First-principles data

MgSe₂O₅ (space group Pbcn), neutral Mg vacancy defect (Vac_Mg), periodic cell with 32 atoms
functional: r²SCAN
average outward displacement of the defect's nearest neighbors: 0.160 Å
largest displacement magnitude among host-lattice atoms: 1.147 Å

WSSe (space group R3m), neutral S vacancy defect (Vac_S), 36-atom host supercell, chemical potentials taken from the elemental phases
functional: PBE+D3(BJ)
defect formation enthalpy ΔHf: 3.54 eV

NbFeO₄(100) surface (space group Cmmm), slab thickness = 13.0 Å
functional: revPBE
remark: not the ground state; doubtful: it includes the strain energy of another functional's geometry
γ_surf: 0.81 J/m^2

AlGaSb₂ (space group C2/m), neutral Ga-on-Sb antisite defect (Ga_Sb), 32-atom host supercell, chemical potentials taken from the elemental phases
functional: MACE-MPA-0 (machine-learned potential)
defect formation enthalpy ΔHf: 0.04 eV

cinnabar-type HgO, at a (0001) biaxial strain of -0.75%
functional: PBE+D3(BJ)
cell parameter a: 3.622 Å
unit-cell parameter c: 8.863 Å
experimental value: unstrained HgO (P3121): a = 3.577, c = 8.681 Å (diffraction)

B2 FeCo (space group Pm-3m)
functional: GGA-PBEsol
cell parameter a: 2.798 Å
crystallographic density Dx: 8.700 g/cm3
mean nearest-neighbor separation: 2.423 Å
minimum atomic pair distance r_min: 2.423 Å
experimental value: a = 2.85 Å (B2, 298 K), density = 8.23 g/cm³ (wairauite, calculated from X-ray cell)

MgCd2ZnTe4 (space group I-4)
functional: GGA-PBEsol
orientationally averaged effective hole mass (harmonic average): 0.220 m_e
GH: 15.18 GPa
Young's modulus (Voigt–Reuss–Hill average): 40.63 GPa
single-crystal elastic constant C11: 54.19 GPa
single-crystal elastic constant C12: 35.55 GPa
single-crystal elastic constant C13: 35.50 GPa

In2Al8P5As5 (space group Cm)
functional: GGA-PBE
V/N: 23.2 Å3/atom

TaWGe2Si2 (space group Amm2), (010) surface, 9.3 Å film
functional: r²SCAN
average DOS within approximately ±0.2 eV of the Fermi level: 0.501 states/eV per atom

Sr₃BaS₄ (space group Pm-3m)
functional: GGA-PBE
bulk modulus: 46 GPa

AlGaIn₂Sb₄(11-20) surface (space group R3m), slab thickness = 11.4 Å
functional: MACE-MPA-0 (machine-learned potential)
γ_surf: 0.42 J/m^2

AlInZnS₄(11-20) surface (space group R3m), slab thickness = 7.9 Å
functional: HSE06
calculated minimum direct energy gap: 2.460 eV